Calculated properties

| Compound | Symmetry | System | lab value | Method | Total magnetic moment per atom [Bohr magnetons per atom] |
|---|---|---|---|---|---|
| Ba2FeNbO6 | P4/mmm, tetragonal | P4/mmm site ordering, fraction of unlike pairs = 67% | - | revTPSS | 0.5 |
| LaCrGe3 | P63/mmc | +3% biaxial strain in the (10-10) plane | unstrained LaCrGe3 (hexagonal, P63/mmc): saturation moment per atom = 0.25 μB | DFT (r2SCAN) | 0.4 |